- TaZrTi2Si8 [Amm2]: PET-MAD-S 1.6 (machine-learned potential) formation energy -0.52 eV/atom
- orthorhombic ZrMnAl [Amm2]: DFT (PBE) volume 16.3 Å³/atom
- GeSi4C5 [P3m1], +1% biaxial strain in the (0001) plane, other dimensions held: TPSS calculated smallest direct gap 2.697 eV
- tetragonal Nb2Ti3N5 [I4/mmm]: DFT (r2SCAN) density of states within about 0.2 eV of the Fermi level 0.425 states/eV per atom
- NbW2MoS8 [P3m1], at 4 GPa: PBE+D3(BJ) change in volume -5.714 %
- trigonal CaZn3O4 [P3m1]: SevenNet-l3i5 (machine-learned potential) shear modulus (Hill average) 23.42 GPa, Young's modulus (Hill average) 65.55 GPa, elastic constant C11 153.1 GPa, elastic constant C12 87.16 GPa, elastic constant C13 81.48 GPa, elastic constant C33 170.5 GPa
- monoclinic PtGe4STe4 [Cm]: rVV10 formation energy -0.12 eV/atom
- rhombohedral Pb4PtO6 [R-3c]: SevenNet-l3i5 (machine-learned potential) lowest optical phonon at the zone centre (negative if imaginary) -70.55 cm⁻¹
- HfRuPdSi2 [I-4m2]: PET-OMat-S (machine-learned potential) shear modulus (Hill average) 83.65 GPa, Young's modulus (Hill average) 217.4 GPa, elastic constant C11 268.6 GPa, elastic constant C12 155.0 GPa, elastic constant C13 112.7 GPa, elastic constant C33 327.2 GPa
- Sn5Ge4C [R3m]: DFT (PBEsol) volume 25.9 Å³/atom
- PbZnSeTe [R3m]: MACE-MPA-0 (machine-learned potential) elastic constant C11 45.12 GPa, elastic constant C12 24.05 GPa, elastic constant C13 22.86 GPa, elastic constant C33 65.04 GPa, elastic constant C44 -5.42 GPa
- LuScTa2O8 [C2], -3% biaxial strain in the (001) plane: DFT (PBE) lattice constant a 6.666 Å, lattice constant b 10.52 Å, lattice constant c 5.037 Å, density 8.642 g/cm³, mean distance to the nearest neighbour 1.959 Å, shortest distance from O to its first shell of neighbours 1.868 Å
- rhombohedral RbLaF4 [R-3m], -0.8% (0001) biaxial strain: PBE0@PBE (remark: doubtful: the result may have an error that comes from the set-up or the analysis) calculated band gap 11.54 eV
- Cd6S5Se [P3m1], +1.6% biaxial strain in the (10-10) plane: GLLB-SC calculated smallest direct gap 1.696 eV
- tetragonal CdCl2 [P-4m2]: MACE-MPA-0+D3(BJ) (machine-learned potential) volume 29.3 Å³/atom [experiment: CdCl2 (R-3m): volume 24.94 Å³/atom (diffraction)]
- monoclinic TiPdSi2 [P21/m], pressurized to 9 GPa: DFT (PBE) density of states within about 0.2 eV of the Fermi level 0.321 states/eV per atom
- hexagonal Gd3Ni8Al [P63/mmc]: PBE+U largest spin moment on one atom 6.950 μB
- orthorhombic SrZrO3 [Imma], [010], [001] shear strain component = +3.6%: rigid-ion Morse (force field) energy relative to the unstrained cell 3.975 meV/atom, shear stress 2.506 GPa
- tetragonal MgSn3O4 [P4mm]: DFT (PBEsol) calculated band gap 1.05 eV
- rhombohedral TiVO4 [R-3m]: CHGNet 0.3.0 (machine-learned potential) lowest optical phonon at the zone centre (negative if imaginary) -173.4 cm⁻¹
- HfPtS2Te2, sheet: DFT (PBEsol) density of states within about 0.2 eV of the Fermi level 0.305 states/eV per atom
- trigonal Au3Ag4In5 [P3m1], -0.5% (0001) biaxial strain: optB88-vdW density of states within about 0.4 eV of the Fermi level 0.329 states/eV per atom
- monoclinic In2GeSiO7 [Cm], +2% (010) biaxial strain, out-of-plane dimension fixed: PW91 calculated smallest direct gap 2.104 eV
- hexagonal Mn9InGa2 [P-62m], +1% (0001) biaxial strain: DFT (PBEsol) (remark: doubtful) strain normal to the (0001) plane -0.725 %